- Pt4NiAl4Co (space group Amm2): EAM (force field) (remark: doubtful: it relaxed to a cell whose proportions differ from the given one's by over 8%) shear modulus (Hill average) 57.27 GPa, Young's modulus (Hill average) 155.8 GPa, highest zone-centre vibration of the computed cell 309.6 cm⁻¹, Poisson's ratio (Hill average) 0.360, longitudinal speed of sound in a polycrystal 4.739 km/s, transverse speed of sound in a polycrystal 2.215 km/s
- SrP2 (space group P21/c), Sn on the P site (site 1 of 3), 1 out of 24: r2SCAN-L calculated widest gap near the Fermi level 0.691 eV, calculated gap between filled and empty levels 0.000 eV; vs measured: undoped SrP2 (P21/c): band gap = 1.3 eV (UV-vis spectroscopy)
- NbPtSi (space group Pnma): OFR2 density of states within about 0.4 eV of the Fermi level 0.563 states/eV per atom
- HfTiSnS6, neutral vacancy on the Ti sublattice in a sheet, supercell of 36 atoms: DFT (PBEsol) height between the outermost atoms 4.096 Å, mean outward shift of the defect site's first shell of neighbours -0.196 Å, largest shift of a host atom 0.758 Å
- Ni2Si (space group P4/nmm), (100) surface, 11.9 Å film: r2SCAN meta-GGA density of states within about 0.2 eV of the Fermi level 0.353 states/eV per atom
- CsPb2F5 (space group I4/mmm), (100) surface, 11.8 Å thin film: r2SCAN meta-GGA (remark: doubtful: the cell's symmetry or starting geometry may have kept it from a lower structure) electron affinity 1.39 eV
- Mo4Co3 (space group P6/mmm): HSE03 bulk modulus 292 GPa
- PtCu2Al (space group I-4m2), Si on the Al site, 1 out of 8: HISS density of states within about 0.4 eV of the Fermi level 0.260 states/eV per atom